First-principles data

triclinic TeSe3O [P1, triclinic] was studied in GGA-PBEsol, where its static dielectric constant ε0 equals 29.3. orthorhombic LaNi4Si [Cmmm, orthorhombic] was studied in BEEF-vdW, where its volume per atom equals 14.7 Å³/atom. Within r2SCAN-L, rhombohedral ordered AlP0.5As0.5 [R-3m, rhombohedral] (biaxial ε∥ = +1.6%, (0001) plane) is found to have a density of states within about 0.2 eV of the Fermi energy of 0.335 states/eV per atom, a strain energy Es of 4.425 meV per atom and a mean in-plane normal stress in the tension-positive convention of 2.655 GPa. trigonal Ti3Co2Cu [P-3m1, trigonal] was studied in PET-OMat-S (machine-learned potential), where its frequency of the lowest Γ-point optical mode (negative values denote imaginary frequencies) equals 48.95 cm-1. orthorhombic silicon diselenide [Fdd2, orthorhombic] was studied in r²SCAN (remark: without LO-TO splitting), where its maximum zone-center phonon frequency (no LO-TO splitting) equals 493 cm-1. Experiment gives SiSe2 (bulk chain structure of edge-sharing tetrahedra, Ibam) a highest zone-centre phonon of 515 cm⁻¹ (Raman). Within SOGGA, monoclinic ordered Ba0.5Sr0.5Ta2O6 [P2/m, monoclinic] is found to have a bulk modulus K of 131 GPa. Within GGA-PBEsol, orthorhombic AlGa2NAs2 [Imm2, orthorhombic] (+2.25% strain applied along the [100] axis) is found to have a frequency of the lowest Γ-point optical mode (negative values denote imaginary frequencies) of 65.20 cm-1. Ti4Co2Al5Ga [I4/mmm] was studied in HSE, where its magnetic moment equals 0.13 μB/atom. tetragonal KLiZnS2 [I-4m2, tetragonal] was studied in HSE06+BSE, where its n_BSE(589 nm) equals 2.303. Within PET-MAD-S 1.6 (machine-learned potential), ZrNbMoP3 [R3] is found to have an elastic tensor component C44 of 165.3 GPa, a νH of 0.209, a longitudinal sound speed in the polycrystalline material of 6.923 km s⁻¹, a transverse wave speed cT in a polycrystalline solid of 4.197 km s⁻¹ and a Debye temperature from elastic constants of 546.6 K. Within GGA-PBEsol, tetragonal ordered In0.5Al0.5P0.5As0.5 [P-4m2, tetragonal] is found to have an E_form of -0.33 eV/atom. tetragonal Cu3Ir [I4/mmm, tetragonal] was studied in PET-MAD-S 1.6 (machine-learned potential), where its elastic tensor component C44 equals 105.9 GPa, its νH equals 0.341, its longitudinal sound speed in the polycrystalline material equals 4.657 km s⁻¹, its transverse wave speed cT in a polycrystalline solid equals 2.288 km s⁻¹ and its Debye temperature from elastic constants equals 331.6 K. Y3Au2Ga [P4/mmm] was studied in r2SCAN+SOC, where its E_form equals -0.87 eV/atom. Within r²SCAN, cubic N2H8AtCl [F-43m, cubic] (remark: without LO-TO splitting) is found to have a maximum zone-center phonon frequency (no LO-TO splitting) of 3289 cm-1. Within GGA-PBEsol, MgLaNi2P2 [P-3m1] (-1.5% biaxial strain in the (11-20) plane, other dimensions held) (remark: without LO-TO splitting) is found to have a maximum zone-center phonon frequency (no LO-TO splitting) of 351 cm-1. Within HSE, orthorhombic Ba2Cu3S5 [Cmmm, orthorhombic] is found to have a volume per atom of 24.3 Å³/atom. CaGa2S2Te2 [C2] was studied in r²SCAN, where its E_form equals -1.03 eV/atom. Within GGA-PBEsol, rhombohedral KLi2As [R3m, rhombohedral] (remark: doubtful: the gap is so narrow that the bands may be inverted) is found to have a mh* (harmonic average over directions) of 0.503 m₀. Within HSE12s, tetragonal ZrVRu2 [P4/mmm, tetragonal] is found to have a computed band gap Eg of 0.00 eV. OsRuP4 [P2/m] was studied in PET-MAD-S 1.6 (machine-learned potential), where its frequency of the lowest Γ-point optical mode (negative values denote imaginary frequencies) equals 155.5 cm-1, its κl,avg (300 K) equals 24.12 W m-1 K-1 and its average κL at 300 K (isotopically pure) equals 24.93 W m-1 K-1. Within optPBE-vdW, SrScIn [P4/nmm] is found to have a volume per atom of 32.3 Å³/atom. tetragonal ordered Mg0.5Cd0.5Y [P4mm, tetragonal] was studied in r²SCAN, where its electrical resistivity at 300 K equals 40.8 μΩ·cm. Within rVV10, NbSn3S8 [P-3m1] (at 1 GPa) (remark: without LO-TO splitting) is found to have a maximum zone-center phonon frequency (no LO-TO splitting) of 326 cm-1. Within r²SCAN, monoclinic LiO2Cl [C2/c, monoclinic] is found to have a bulk modulus K of 35 GPa. Within HSE, cubic V2CrFe [Fm-3m, cubic] (remark: without LO-TO splitting) is found to have a maximum zone-center phonon frequency (no LO-TO splitting) of 330 cm-1. SiGe [P-6m2] (+3.6% shear strain between [0001] and [11-20]) was studied in GFN1-xTB (tight binding), where its frequency of the lowest Γ-point optical mode (negative values denote imaginary frequencies) equals 49.69 cm-1. Within MS1, Nb2Mo3 [R-3m] is found to have a volume per atom of 16.4 Å³/atom. Within GGA-PBEsol, orthorhombic ScAgSn [Amm2, orthorhombic] is found to have a density of states within about 0.4 eV of the Fermi energy of 0.584 states/eV per atom and a highest Γ-point phonon frequency of the simulation cell of 224.9 cm-1. Within HSE06+D3(BJ), 1T-niobium diselenide (at a pressure of 2 GPa) is found to have a volume per atom of 19.3 Å³/atom. Experimentally, NbSe2 (P-6m2) at ambient pressure has a volume of 22.24 Å³/atom (diffraction). orthorhombic MgLuAlO4 [Imma, orthorhombic] was studied in GGA-PBEsol, where its frequency of the lowest Γ-point optical mode (negative values denote imaginary frequencies) equals 71.93 cm-1, its average high-frequency dielectric constant equals 3.631 and its mean long-wavelength refractive index equals 1.906. Within mBJ, tetragonal Cs2CaCdSb2 [P-4m2, tetragonal] is found to have an electron band mass of 0.23 m₀. Zn3HgSe4 [Amm2] was studied in GGA-PBEsol, where its E_form equals -0.49 eV/atom.